With PBEsol, we obtain for ordered Hf0.75Ti0.25N (P4/mmm, #123) (same cell size and shape as Hf3ZrN4) a density of states within about 0.2 eV of the Fermi energy of 0.368 states/eV per atom.

With r2SCAN, we obtain for RuCu2Al (F-43m, #216) (remark: doubtful) a density of states within about 0.2 eV of the Fermi energy of 0.337 states/eV per atom.

With PBE, we obtain for TiAg (P-3m1) a density of states within about 0.2 eV of the Fermi energy of 0.868 states/eV per atom and a mean carrier speed at the Fermi energy of 2.412 10⁵ m/s.

Calculations on SrZn2Sb2 (P-3m1, #164) (biaxially strained by +3% in the (0001) plane) with PBEsol (remark: doubtful) yield a density of states within about 0.2 eV of the Fermi energy of 0.073 states/eV per atom.

With PW91, we obtain for antifluorite magnesium stannide (Fm-3m, #225) (remark: doubtful) a density of states within about 0.2 eV of the Fermi energy of 0.073 states/eV per atom.

Calculations on rock-salt LuS (Fm-3m) (+1.5% biaxial strain in the (001) plane) with WC yield a density of states within about 0.2 eV of the Fermi energy of 0.408 states/eV per atom, a mean carrier speed at the Fermi energy of 9.506 10⁵ m/s, a strain-induced change in total energy of 7.915 meV atom⁻¹ and an average of the two in-plane principal stresses (tension taken as positive) of 4.198 GPa.

With LDA, we obtain for niobium monoxide (Pm-3m, #221) a density of states within about 0.2 eV of the Fermi energy of 0.364 states/eV per atom.

Calculations on AuCu3-type ScIn3 with LDA yield a density of states within about 0.2 eV of the Fermi energy of 0.467 states/eV per atom.

With LDA, we obtain for lanthanum phosphide (P6_3/mmc, #194) a density of states within about 0.2 eV of the Fermi energy of 0.151 states/eV per atom and a mean carrier speed at the Fermi energy of 3.451 10⁵ m/s.

With r2SCAN, we obtain for Ti2PtAl (P3m1, #156) a density of states within about 0.2 eV of the Fermi energy of 0.703 states/eV per atom, a mean carrier speed at the Fermi energy of 2.711 10⁵ m/s, a polarization-averaged intraband plasma energy of 3.629 eV, a Drude plasma frequency for light polarized in the basal plane of 4.273 eV, an ω_p ∥ c of 1.728 eV and a direction-averaged ρλ of 14.29 10⁻¹⁶ Ω m².

Calculations on α-tantalum hemicarbide (P-3m1, #164) (at 6 gigapascals) with PBE yield a density of states within about 0.2 eV of the Fermi energy of 0.230 states/eV per atom and a mean carrier speed at the Fermi energy of 4.523 10⁵ m/s.

As measured, YS (Fm-3m) has a shear modulus of 48.9 GPa (from the elastic constants, on a single crystal), a Young's modulus of 125.5 GPa (single crystal, isotropic average of ultrasonic single-crystal elastic constants), a C11 of 250 GPa and a C12 of 20 GPa. Calculations on rock salt yttrium monosulfide (Fm-3m, #225) with r2SCAN yield a density of states within about 0.2 eV of the Fermi energy of 0.440 states/eV per atom, a mean carrier speed at the Fermi energy of 9.027 10⁵ m/s, a G_H of 49.50 GPa, a VRH Young's modulus of 127.5 GPa, a second-order elastic constant C11 of 246.5 GPa and a second-order elastic constant C12 of 27.28 GPa.

Calculations on Cd3SnTe4 (P4/mmm, #123) with PBE yield a density of states within about 0.2 eV of the Fermi energy of 0.286 states/eV per atom.

With PBEsol, we obtain for D022 NbAl3 (I4/mmm) a density of states within about 0.2 eV of the Fermi energy of 0.133 states/eV per atom, a direction-averaged ρλ of 74.15 10⁻¹⁶ Ω m² and a basal-plane ρλ of 79.38 10⁻¹⁶ Ω m².

Calculations on Zn3NSb (Pm-3m, #221) with PBE+D3(BJ) yield a density of states within about 0.2 eV of the Fermi energy of 0.241 states/eV per atom.

Calculations on AlB2-type ScB2 (P6/mmm) (+2.25% shear strain between [11-20] and [1-100]) with r2SCAN yield a density of states within about 0.2 eV of the Fermi energy of 0.281 states/eV per atom, a mean carrier speed at the Fermi energy of 6.297 10⁵ m/s, a polarization-averaged intraband plasma energy of 5.606 eV, a direction-averaged ρλ of 10.44 10⁻¹⁶ Ω m², a strain-induced change in total energy of 3.732 meV atom⁻¹ and a shear stress of 5.279 GPa.

Calculations on HfAg2In (Fm-3m) (on the lattice of HfCu2In) with MS2 yield a density of states within about 0.2 eV of the Fermi energy of 0.292 states/eV per atom and a mean carrier speed at the Fermi energy of 7.910 10⁵ m/s.

With PBE+SOC, we obtain for L12 HfRh3 (biaxially strained by -2.4% in the (001) plane) a density of states within about 0.2 eV of the Fermi energy of 0.857 states/eV per atom and a mean carrier speed at the Fermi energy of 4.404 10⁵ m/s.

Calculations on RuIrNiAl3 (P4mm, #99) with LDA yield a density of states within about 0.2 eV of the Fermi energy of 0.267 states/eV per atom.

Calculations on Li2AgAl (F-43m) with PBEsol yield a density of states within about 0.2 eV of the Fermi energy of 0.322 states/eV per atom, a mean carrier speed at the Fermi energy of 9.990 10⁵ m/s, a G_H of 30.75 GPa, a VRH Young's modulus of 77.95 GPa, a second-order elastic constant C11 of 74.19 GPa and a second-order elastic constant C12 of 46.72 GPa.

Calculations on L12 ScPd3 (Pm-3m) with LDA yield a density of states within about 0.2 eV of the Fermi energy of 0.661 states/eV per atom and a mean carrier speed at the Fermi energy of 3.711 10⁵ m/s.

Calculations on MgAg2Cd (Fm-3m) (on the lattice of MgAg2Zn) with PBEsol yield a density of states within about 0.2 eV of the Fermi energy of 0.246 states/eV per atom and a mean carrier speed at the Fermi energy of 13.99 10⁵ m/s.

Experiment gives MgB2 (P6/mmm) a plasma energy of 6.3 eV (roughly, along c, from the spectral weight below 1.7 eV, at room temperature, by ellipsometry and reflectivity, on a single crystal) and a plasma energy of 6.3 eV (in the basal plane, 295 K, ellipsometry and reflectivity). With PBEsol, we obtain for AlB2-type MgB2 (P6/mmm) a density of states within about 0.2 eV of the Fermi energy of 0.233 states/eV per atom, a mean carrier speed at the Fermi energy of 8.414 10⁵ m/s, a polarization-averaged intraband plasma energy of 7.116 eV, a Drude plasma frequency for light polarized in the basal plane of 7.266 eV, an ω_p ∥ c of 6.807 eV and a direction-averaged ρλ of 8.965 10⁻¹⁶ Ω m².

Calculations on 3R-calcium disilicide with AM05 yield a density of states within about 0.2 eV of the Fermi energy of 0.285 states/eV per atom and a mean carrier speed at the Fermi energy of 4.122 10⁵ m/s.